At the GGA-PBE level, L12 Fe3Ga (Pm-3m) shows a D_calc of 8.031 g/cm³, an average nearest-neighbor distance of 2.588 Å, an a-axis length of 3.661 Å and an average Ga-site bond length (12 nearest neighbors) of 2.588 Å. Experimentally, Fe3Ga (Pm-3m) has a = 3.701 Å (diffraction).
At the GGA-PBEsol level, cubic SnNi₂Cu (Fm-3m) shows a D_calc of 9.703 g/cm³, an average nearest-neighbor distance of 2.554 Å, an a-axis length of 5.898 Å and an average Cu-site bond length (8 nearest neighbors) of 2.554 Å. As measured, it has a = 5.932 Å (diffraction).
At the GGA-PBEsol level, C15 Laves phase BaPd2 (Fd-3m) shows a D_calc of 9.437 g/cm³, an average nearest-neighbor distance of 2.954 Å, an a-axis length of 7.899 Å and an average Pd-site bond length (6 nearest neighbors) of 2.793 Å. Experiment gives it a = 7.953 Å (C15 Cu2Mg type).
At the GGA-PBEsol level, trigonal Sc₂GaN₃ (P3m1) shows a D_calc of 4.197 g/cm³, an average nearest-neighbor distance of 2.019 Å, an a-axis length of 3.345 Å, a cell length c of 8.234 Å and an average Sc-site bond length (4 nearest neighbors) of 2.075 Å.
According to GGA-PBE, tetragonal ordered Hf₀.₂₅Ti₀.₇₅O₂ (P-4m2) has a D_calc of 5.938 g/cm³, an average nearest-neighbor distance of 1.937 Å, an a-axis length of 3.448 Å, a cell length c of 10.59 Å and an average Ti-site bond length (4 nearest neighbors) of 1.921 Å.
According to GGA-PBEsol, orthorhombic BiFeBr (Pmn2₁) has a D_calc of 8.623 g/cm³, an average nearest-neighbor distance of 2.540 Å, an a-axis length of 3.504 Å, a b of 6.079 Å, a cell length c of 6.232 Å and an average Br-site bond length (3 nearest neighbors) of 2.493 Å.
According to GGA-PBEsol, monoclinic ZnHg₅S₅Se (P2) has a D_calc of 7.276 g/cm³, an average nearest-neighbor distance of 2.466 Å, an a-axis length of 5.823 Å, a b of 5.839 Å, a cell length c of 9.247 Å and a lattice angle β of the conventional cell of 108.3 °.
According to GGA-PBE, monoclinic ordered Zr₀.₅Hf₀.₅H₂ (C2/m) has a D_calc of 8.469 g/cm³, an average nearest-neighbor distance of 2.048 Å, an a-axis length of 5.581 Å, a b of 3.512 Å, a cell length c of 5.602 Å and a lattice angle β of the conventional cell of 102.2 °.
At the PBE+D3(BJ) level, TaS2 (C2/m) shows a D_calc of 7.324 g/cm³, an average nearest-neighbor distance of 2.465 Å, an a-axis length of 5.764 Å, a b of 3.330 Å, a cell length c of 5.790 Å and a lattice angle β of the conventional cell of 90.06 °. When TaS2 (hexagonal, P63/mmc) is measured, the density is 6.86 g/cm³.
At the GGA-PBE level, TlH2F (P4/mmm) shows a D_calc of 5.501 g/cm³, an average nearest-neighbor distance of 2.017 Å, an a-axis length of 3.839 Å, a cell length c of 4.617 Å and an average Tl-site bond length (4 nearest neighbors) of 1.919 Å.
At the GGA-PBE level, orthorhombic CrTa₂N₃ (Immm) shows a D_calc of 12.30 g/cm³, an average nearest-neighbor distance of 2.129 Å, an a-axis length of 3.077 Å, a b of 4.327 Å, a cell length c of 9.246 Å and an average Ta-site bond length (6 nearest neighbors) of 2.205 Å.
According to GGA-PBEsol, PtAu (P-6m2) has a D_calc of 20.41 g/cm³, an average nearest-neighbor distance of 2.781 Å, an a-axis length of 2.781 Å, a cell length c of 4.762 Å and a closest interatomic contact involving gold of 2.781 Å.